VRuAgZn [F-43m], on the lattice of VRuRhZn by hybrid DFT (HSE06) -> near-Fermi-level density of states (DOS, window half-width ≈ 0.2 eV) 0.197 states/eV per atom, spin polarization near the Fermi level -15.24 %, largest on-site spin moment 1.787 μ_B
GeSi3 [R-3], +1% biaxial strain in the (0001) plane by DFT-LDA -> near-Fermi-level density of states (DOS, window half-width ≈ 0.2 eV) 0.128 states/eV per atom
Nb2GaAl3 [R-3m] by DFT (r2SCAN) -> near-Fermi-level density of states (DOS, window half-width ≈ 0.2 eV) 0.542 states/eV per atom
orthorhombic Au1 Cu1 Pd2 V6 [Amm2, orthorhombic] by optB86b-vdW -> near-Fermi-level density of states (DOS, window half-width ≈ 0.2 eV) 0.871 states/eV per atom
trigonal S1 Se3 Ti1 W1 [P3m1, trigonal] by DFT (PBEsol) -> near-Fermi-level density of states (DOS, window half-width ≈ 0.2 eV) 0.327 states/eV per atom
orthorhombic B2 Fe1 Ti1 [Amm2, orthorhombic] by hybrid DFT (HSE06) -> near-Fermi-level density of states (DOS, window half-width ≈ 0.2 eV) 0.219 states/eV per atom, spin polarization near the Fermi level -30.10 %, largest on-site spin moment 2.752 μ_B
orthorhombic As2 Ba1 Cu4 [Cmmm, orthorhombic], under biaxial strain of -1.2% in the (100) plane by DFT-LDA -> near-Fermi-level density of states (DOS, window half-width ≈ 0.2 eV) 0.382 states/eV per atom
BaMn2Sb2 [I4/mmm], +2% uniaxial strain along [100] by vdW-DF-C09 (remark: not the ground state) -> near-Fermi-level density of states (DOS, window half-width ≈ 0.2 eV) 0.851 states/eV per atom, spin polarization near the Fermi level -43.03 %, largest on-site spin moment 3.443 μ_B [experimental value: unstrained BaMn2Sb2 (tetragonal ThCr2Si2-type, I4/mmm): ordered moment = 3.83 μB (single crystal, for Mn, 6 K, single-crystal neutron diffraction)]
trigonal Au2 Mg1 Pd3 [P-3m1, trigonal] by hybrid DFT (HSE06) -> near-Fermi-level density of states (DOS, window half-width ≈ 0.2 eV) 0.171 states/eV per atom, arithmetic mean of the Voigt and Reuss shear moduli 36.10 GPa, E_VRH 99.68 GPa, C11 223.3 GPa, C12 111.8 GPa, C13 79.69 GPa
Mg4PdIn [I422] by rMS-RPBEl -> near-Fermi-level density of states (DOS, window half-width ≈ 0.2 eV) 0.332 states/eV per atom
tetragonal Cu1 In1 Sn1 [P42/mmc, tetragonal] by HISS -> near-Fermi-level density of states (DOS, window half-width ≈ 0.2 eV) 0.336 states/eV per atom
rhombohedral Al3 Hf2 Mo1 [R-3m, rhombohedral] by optB88-vdW -> near-Fermi-level density of states (DOS, window half-width ≈ 0.2 eV) 0.676 states/eV per atom